Calculated properties

[PBEsol+SOC] Ce2S2Te in P-3m1, no. 164, same cell size and shape as Lu2S2Te: largest local magnetic moment (spin contribution) = 0.805 μ_B, magnitude of the largest atomic orbital magnetic moment = 0.791 μ_B
[LDA (VWN)] nickel, (110) biaxial strain, ε = +1%: density of states within about 0.2 eV of the Fermi energy = 1.742 states/eV per atom, average Fermi velocity = 2.741 10⁵ m/s, spin polarisation in the vicinity of the Fermi level = -79.65 %, largest local magnetic moment (spin contribution) = 0.615 μ_B; vs measured: unstrained Ni (Fm-3m): ordered moment 0.62 μB (for Ni, neutron scattering)